First-principles data

optB86b-vdW run on Sr3Ir intermetallic [#63] finished: volume = 34.9 Å³ per atom
r2SCAN meta-GGA run on barium arsenide Ba2As [#139] finished: volume = 38.0 Å³ per atom; vs experiment: volume 38.07 Å³/atom (diffraction)
r2SCAN meta-GGA run on HfPdGa [P-62m] finished: volume = 17.0 Å³ per atom; vs experiment: HfPdGa (P-62c): volume 16.99 Å³/atom (293 K, diffraction)
r2SCAN meta-GGA run on yttrium nickel germanide Y2NiGe [#38] finished: volume = 21.7 Å³ per atom
r2SCAN meta-GGA run on Mg36CoIr17 intermetallic [#123] finished: volume = 16.5 Å³ per atom
r2SCAN meta-GGA run on Hf2Rh3Cd intermetallic [#164] finished: volume = 16.7 Å³ per atom
r²SCAN+rVV10 run on sodium indium selenide NaInSe2 [#166] finished: volume = 23.6 Å³ per atom; vs experiment: volume 23.79 Å³/atom (diffraction)
r2SCAN meta-GGA run on scandium molybdenum silicide ScMoSi [#62] finished: volume = 16.9 Å³ per atom
r2SCAN meta-GGA run on Cu2MgSn3S8 [R-3m], no spin finished: volume = 20.3 Å³ per atom
HSE06 hybrid DFT run on BaNdGaO4 [P212121] finished: volume = 14.8 Å³ per atom; vs experiment: volume 14.85 Å³/atom (diffraction)
HSE06 hybrid DFT run on NiAsO3 [#1] finished: volume = 12.1 Å³ per atom
r2SCAN meta-GGA run on LiSr2Zn [Amm2] finished: volume = 34.8 Å³ per atom
r2SCAN meta-GGA run on HfCuGeAs [#129] finished: volume = 16.4 Å³ per atom
GGA-PBEsol run on LuAg2 intermetallic [#139] finished: volume = 19.5 Å³ per atom
r²SCANh run on Sn7TaO16 [C2] finished: volume = 11.9 Å³ per atom
r²SCAN+rVV10 run on ordered Ga0.5Al0.5As0.5P0.5 [#24] finished: volume = 21.4 Å³ per atom
r2SCAN meta-GGA run on nickel silicide Ni8Si [#139] finished: volume = 10.5 Å³ per atom
r²SCANh run on Sn16O31Te [Fmm2], no spin finished: volume = 12.5 Å³ per atom
r2SCAN meta-GGA run on LaIrGeO [#129] finished: volume = 18.5 Å³ per atom
r²SCAN+rVV10 run on NaTlBi [C2/m] finished: volume = 29.6 Å³ per atom
r²SCAN+U+rVV10 run on lithium manganese chloride Li4Mn3Cl10 [#12] finished: volume = 20.0 Å³ per atom
r2SCAN meta-GGA run on Sc2Zr2N3 [C2/m] finished: volume = 13.5 Å³ per atom
HSE06 hybrid DFT run on CrGeSbO6 [#102] finished: volume = 10.2 Å³ per atom
r²SCAN+rVV10 run on cerium platinum antimonide Ce3Pt3Sb4 [#220] finished: volume = 23.4 Å³ per atom